Cu₅Zn (space group P4/mmm, No. 123) was studied in BLYP, where its computed band-gap energy equals 0.00 eV. Within rVV10, rhombohedral Se (space group R-3) (at 8 GPa) is found to have an atomic volume of 22.2 Å³ per atom. Experiment gives Se (R-3) at ambient pressure a volume of 27.51 Å³/atom (diffraction). Within hybrid DFT (HSE06), strontium thioaluminate (space group I422, No. 97) (biaxially strained by -1.6% in the (110) plane) is found to have a lowest zone-center optical phonon frequency (negative if imaginary) of 61.48 1/cm. Within optB88-vdW, AlCo₂Si (space group P4/mmm, No. 123) is found to have a magnetic moment per atom of 0.29 μ_B/atom.